First-principles data

compound, symmetry, theory, remark, computed band-gap energy [eV], measured
silver barium indium oxide (AgBa₂InO₄), "P4/mmm, No. 123", HSE06, -, 2.48, -
thallium copper tantalum sulfide (Tl₃Cu₃Ta₂S₈), "C2, No. 5", HSE06, -, 2.62, -
Al₄P₃O₁₅H₃, "C2/c, No. 15", DD-r2SCANH, -, 10.21, -
intermetallic GdRuPb, "P-62m, No. 189", r2SCAN, -, 0.00, -
cobalt fluoride (Co₄F₁₁), "P1, No. 1", r2SCAN, -, 0.00, -
kesterite ZnCu₂GeS₄, "I-4, No. 82", HSE06, -, 1.91, "band gap 2.07 eV (300 K, optical transmission)"
CuLu₃SiS₇, "P6₃, No. 173", PBEsol, -, 1.77, -
thallium aluminum fluoride (Tl₃Al₂F₉), "R3m, No. 160", r2SCAN, -, 5.46, -
intermetallic TaNi₂Be, "Fm-3m, No. 225", r2SCAN+rVV10, -, 0.00, -
lithium dysprosium erbium selenide (Li₂DyErSe₄), "R-3m, No. 166", HSE06, 4f levels left out, 2.29, -
CsMgF3, Pm-3m, r2SCAN0, -, 10.59, -
sodium calcium lanthanum sulfide (NaCa₂LaS₄), "Cmmm, No. 65", an optimally tuned hybrid with spin-orbit coupling, -, 4.01, -
AuTeCl7, P-1, HSE06, -, 2.65, -
beta-PtO₂, -, HSE06, -, 2.09, "PtO2 (P-3m1): band gap 1.8 eV (nanostructure, quoted from Jin et al.)"
rubidium indium tin telluride (RbInSn₂Te₆), "P-31m, No. 162", HSE06, -, 0.48, -
BaLi₂SiSe₄, "P3₁21, No. 152", HSEsol, -, 3.54, "BaLi2SiSe4 (tetragonal, I-42m): band gap 2.47 eV"